Calculated properties

Within rSCAN, a sheet of WMoSe4 (+3% biaxial strain in its plane) is found to have an electron affinity of 4.39 eV.
Within DFT-PBE, a sheet of MgSn2O3 is found to have a lattice constant a of 5.517 Å, a lattice constant b of 16.56 Å, a mean distance to the nearest neighbour of 2.124 Å and a height between the outermost atoms of 2.266 Å.
CdAs2O6 (P-31m, No. 162) was studied in DFT-PBEsol, where its volume equals 11.4 Å³ per atom. Measurements on it find a volume of 10.91 Å³/atom (293 K, diffraction).
Within PET-OMat-S (machine-learned potential), ordered W0.5Mo0.5O3 (Pmm2, No. 25) (ε_biax = +2% in the (010) plane) is found to have a volume of 14.8 Å³ per atom.
Nb6Zn7 (R-3m, No. 166) (under biaxial strain of -4.5% in the (0001) plane, other dimensions fixed) was studied in DFT (LDA), where its density of states within about 0.4 eV of the Fermi level equals 0.610 states/eV per atom and its mean in-plane stress, positive in tension equals -23.71 GPa.
Cd3Sn5Se8 (Fmm2, No. 42) was studied in rev-vdW-DF2, where its density equals 5.946 g/cm³, its mean distance to the nearest neighbour equals 2.778 Å, its lattice constant a equals 14.81 Å, its lattice constant b equals 14.88 Å, its lattice constant c equals 7.923 Å and its mean distance from the Se site to its 4 nearest neighbours equals 2.857 Å.
Within DFT-PBEsol, ordered In0.5Al0.5As0.5Sb0.5 (R3m, No. 160) is found to have a lowest optical phonon at the zone centre (negative if imaginary) of 44.03 cm⁻¹.
ordered Hf0.5Zr0.5C (R-3m, No. 166) was studied in revPBE, where its theoretical band gap equals 0.00 eV.
Within DFT-PBEsol, GeSiN2O (Cc, No. 9) (under biaxial strain of +3% in the (010) plane, other dimensions fixed) is found to have an electron effective mass of 0.41 electron masses.
Within DFT-PBEsol, CsCl-type YAg is found to have a volume of 23.0 Å³ per atom. As measured, it has a volume of 23.70 Å³/atom (diffraction).
Within HSE06@PBE, ordered Na0.5Li0.5BaAs (P-62m, No. 189) is found to have a theoretical band gap of 1.40 eV.
1T-HfSe2 (P-3m1) was studied in PET-MAD-S 1.6+D3(BJ) (machine-learned potential), where its volume equals 25.1 Å³ per atom.
Within DFT-PBEsol, MgZn2O3 (P3m1, No. 156) (ε_biax = -2% in the (0001) plane) is found to have a lowest optical phonon at the zone centre (negative if imaginary) of 51.26 cm⁻¹.
Within DFT-PBEsol, matlockite-type BaFI is found to have a density of 5.651 g/cm³, a mean distance to the nearest neighbour of 2.957 Å, a lattice constant a of 4.596 Å, a lattice constant c of 7.881 Å and a mean distance from the I site to its 9 nearest neighbours of 3.593 Å. As measured, BaFI (P4/nmm) has a = 4.654, c = 7.962 Å (PbFCl type, single crystal, X-ray diffraction). As measured, BaFI (P4/nmm) has a density of 5.45 g/cm³ (Eu-doped).
Within DFT-PBEsol, Na3As (P63/mmc, No. 194) is found to have a density of 2.412 g/cm³, a mean distance to the nearest neighbour of 2.940 Å, a lattice constant a of 5.046 Å, a lattice constant c of 8.984 Å and a mean distance from the As site to its 11 nearest neighbours of 3.128 Å. In experiments on it, the density is 2.37 g/cm³ (Na3As type, X-ray density) and a = 5.098, c = 9 Å (AsNa3 type (hP8)).
ordered Mg0.5Zn0.5SiO3 (Cm, No. 8) (uniaxial [010] strain of +1%) was studied in optB88-vdW (remark: doubtful), where its hole mass (harmonic mean over directions) equals 2.268 m_e.
Within DFT-PBE, CdHg2Te3 (C2, No. 5) (uniaxial [100] strain of +3%) is found to have a volume of 34.3 Å³ per atom.
LaYIn2O6 (P3m1, No. 156) was studied in MACE-MPA-0 (machine-learned potential) (remark: without LO-TO splitting), where its highest zone-center phonon equals 506 cm⁻¹.
Ga3ScO6 (Cm) (-3.6% biaxial strain in the (001) plane) was studied in DFT-PBEsol, where its longest distance from Ga to its first shell of neighbours equals 2.045 Å and its strain normal to the (001) plane equals 2.729 %.
Within DFT (LDA), ordered ZrSe0.5Te1.5 (P-3m1, No. 164) (P-3m1 ordered phase, 5% dissimilar pairs) (remark: doubtful: it includes the strain energy of another functional's geometry) is found to have an energy relative to the P3m1 order with 20% unlike pairs of -0.641 meV/atom.
MnZn3 (Pm-3m, No. 221) was studied in PBE+D2 (remark: not the ground state), where its density of states within about 0.2 eV of the Fermi level equals 0.542 states/eV per atom, its mean Fermi velocity equals 4.969 10⁵ m/s, its spin polarisation near the Fermi level equals -18.32 % and its largest spin moment on one atom equals 2.684 μB. In experiments on MnZn3 (α), the ordered moment is 2.5 μB (for Mn, neutron diffraction).
Within DFT-PBE, TaW (Cmmm) (+2% uniaxial strain along [010]) is found to have a lattice constant a of 3.220 Å, a lattice constant b of 4.715 Å, a lattice constant c of 4.524 Å, a density of 17.64 g/cm³, a mean distance to the nearest neighbour of 2.776 Å and a shortest distance from W to its first shell of neighbours of 2.776 Å.
Within DFT-PBEsol, MoSeO4 (Cmmm, No. 65) (remark: not the ground state) is found to have a volume of 11.5 Å³ per atom.
Within DFT (LDA), TaMoCSi (R3m, No. 160) is found to have a density of states within about 0.2 eV of the Fermi level of 0.814 states/eV per atom and a mean Fermi velocity of 3.722 10⁵ m/s.